Calculated properties

| compound | space group | system | theory | result | measured |
|---|---|---|---|---|---|
| PdAs2 | Pa-3 | Au substituting for Pd, 1 in 8 | DFT-r2SCAN | length of lattice vector a 6.052 Å; average distance from the dopant site to its 6 nearest neighbors 2.583 Å; relative change in volume per atom 1.203 % | - |
| orthorhombic CaF2 | Pnma | - | DFT-PBEsol | length of lattice vector a 5.902 Å; cell parameter along the b axis 3.561 Å; unit-cell edge length c 6.949 Å; ρ 3.551 g/cm^3; ⟨dNN⟩ 2.299 Å; separation of the closest pair of atoms 2.284 Å | a = 6.018, b = 3.614, c = 7.023 Å (single crystal, single-crystal X-ray diffraction, on the paper's own axes); CaF2 (CaF2 type, Fm-3m): density 3.18 g/cm³ |